r²SCAN+rVV10 run on Bi3O2S3 in I4/mmm finished: magnetic moment = 0.0 μB/atom
PBE0 run on Ba17Ca9MnO27 in P3m1 finished: mean atomic volume = 18 Å³/atom
r²SCAN run on Mn2Pt6B in Fm-3m, (311) surface finished: surface formation energy = 1.9 J/m²
r²SCAN+rVV10 run on CaIn3 in Pm-3m, (110) surface finished: surface formation energy = 0.9 J/m²
r²SCAN run on Fe2TiO5 in P-1 finished: mean atomic volume = 11 Å³/atom; vs lab value: Fe2TiO5 (C2/c): volume 10.43 Å³/atom (diffraction)
r²SCAN run on (20-21) Fe3GaSi2 surface in P6/mmm finished: surface formation energy = 1.9 J/m²
r²SCAN+rVV10 run on (100) Y3Fe2Ru4 surface in P-1 finished: surface formation energy = 2.2 J/m²
r²SCAN run on ThPSe in P4/nmm finished: magnetic moment = 0.0 μB/atom
r²SCAN run on BaMn2Ru4O11 in P63mc finished: magnetic moment = 0.1 μB/atom
r²SCAN run on Gd16Bi15GaO48 in R3 finished: theoretical density = 8.64 g cm⁻³, formation energy ΔE_cp relative to the most competing phases = 101 meV atom⁻¹, cohesive energy of the solid = 5.43 eV atom⁻¹
r²SCAN run on (11-20) EuPd2Al3 surface in P6/mmm finished: surface formation energy = 1.3 J/m²
r²SCAN run on ZrNb3 in Immm finished: modulus of elasticity in shear = 31 GPa, modulus of elasticity = 86 GPa; vs lab value: Nb0.75Zr0.25 (alloy): Young's modulus 77.2 GPa (polycrystal, 77 K, 0.25 mm wire)
r²SCAN run on Hf2N in P42/mnm, dilute Mn solute finished: solution energy of Mn = 1.85 eV, enthalpy of solution of Mn at saturation = 2.08 eV, change in crystal volume on incorporating a single manganese impurity = -4.4 Å3
r²SCAN run on (101) Ba2Si3O8 surface in P21 finished: surface formation energy = 1.0 J/m²
r²SCAN+rVV10 run on Zr2Ag3 in P4/nmm finished: calculated VBM–CBM gap = 0.0 eV
r²SCAN run on Mg2CdO3 in Immm finished: calculated minimum direct band gap = 3.28 eV
r²SCAN run on Ti15TcS32 in Cm finished: magnetic moment = 0.0 μB/atom
r²SCAN run on Li3NbS4 in P-43m finished: ΔH_f = -1.3 eV atom⁻¹
r²SCANh run on Cu16MgHg7Ge8S32 in Cm finished: ΔH_f = -0.5 eV atom⁻¹
the study of a defect (r²SCAN, against HSE06's band edges) run on FeSi-type RuSi in P213, carbon at an interstitial site finished: defect formation energy at mid-gap under the most favorable growth conditions = 4.21 eV, ΔE_f of the interstitial (E_F at mid-gap, μ of the pure element) = 4.21 eV
r²SCAN run on layered perovskite NaLaTiO4, no spin finished: mean atomic volume = 13 Å³/atom
r²SCAN run on (100) KPt4Ga4 surface in I422 finished: work function Φ = 3.2 eV
r²SCAN run on (01-18) Co4Al3Sn surface in R-3m finished: r²SCAN ΔE_ads(C) = 2.078 eV, ΔE_CH3* (r2SCAN) = 0.55 eV, atomic carbon adsorption energy minus CH3 adsorption energy from the r²SCAN meta-GGA = 1.52 eV
r²SCAN+rVV10 run on LaGeBi in Cmcm finished: calculated VBM–CBM gap = 0.0 eV
RPA, on RPBE's structures run on (100) rock-salt VC surface in Fm-3m, sites: 1 finished: RPA adsorption energy of H = 0.37 eV, RPA adsorption energy of N = 0.45 eV, E_ads(H) − E_ads(N) (RPA) = -0.08 eV
r²SCAN run on Sc5SbSe5 in C2/m finished: modulus of elasticity in shear = 46 GPa, modulus of elasticity = 113 GPa
r²SCAN run on TiSi2O6 in C2/c, (110) surface finished: IP = 7.8 eV
r²SCAN run on Th5GeSe4 in I4/m finished: ΔH_f = -1.6 eV atom⁻¹
r²SCAN run on aluminate sodalite Sr4Al6WO16 in I-43m finished: magnetic moment = 0.0 μB/atom
LDA run on Zr6P2O in C2/m finished: theoretical density = 6.84 g cm⁻³, formation energy ΔE_cp relative to the most competing phases = 18 meV atom⁻¹, DOS at the Fermi level = 0.57 per eV per atom
r²SCAN run on UB4 in P4/mbm finished: magnetic moment = 0.0 μB/atom
r²SCAN run on Sr4Sn3O10 in I4/mmm finished: ΔH_f = -2.5 eV atom⁻¹